First-principles data

KLiMgTe2 (I-4m2)
functional: DFT-HSE06
effective mass of electrons: 0.22 m₀

scandium aluminum nitride (ScAlN2) (#123)
functional: TASK
calculated band-gap energy: 1.5 eV

RbBrF6 (#166), +3% equibiaxial strain in (10-10), other strain components zero
functional: DFT-r2SCAN
remark: without LO-TO splitting
highest Γ-point phonon frequency: 558 cm-1
measured: unstrained RbBrF6 (R-3): highest zone-centre phonon = 564 cm⁻¹ (powder, Raman spectroscopy at room temperature)

barium strontium oxide (BaSr3O4) (#221), (001) biaxial strain, ε = -2%
functional: HISS
lowest ω_opt(Γ) (< 0 if imaginary): 64.37 cm-1

Cd3SnS3Se (#160), constrained to the Pb3SnS3Se lattice
functional: DFT-PBEsol
remark: doubtful: a control may not isolate what it is meant to, or may not be quite as described; without LO-TO splitting
highest Γ-point phonon frequency: 216 cm-1

Hf4CN3 (P4/mmm)
functional: DFT-r2SCAN
room-temperature resistivity: 17 micro-ohm cm

wurtzite BeS
functional: HSE06+BSE
remark: doubtful: the reference from which the result counts may be unsound
Eb (lowest direct exciton): 0.412 eV

SnSbO2I (#107)
functional: revTPSS
calculated band-gap energy: 1.1 eV

MnP-type PtGe (Pnma), -3% biaxial strain in the (001) plane
functional: PET-OMat-S (machine-learned potential)
E_strained − E_unstrained: 19.39 meV per atom
average of the two in-plane principal stresses (tension taken as positive): -6.255 GPa

Hg2MgZn3S4Se2 (#6)
functional: DFT-PBEsol
atomic volume: 23 A^3/atom

Na2TlInI4 (P2/m)
functional: GAM
calculated minimum vertical band gap: 2.407 eV

TlHBr (#71)
functional: DFT-r2SCAN
atomic volume: 31 A^3/atom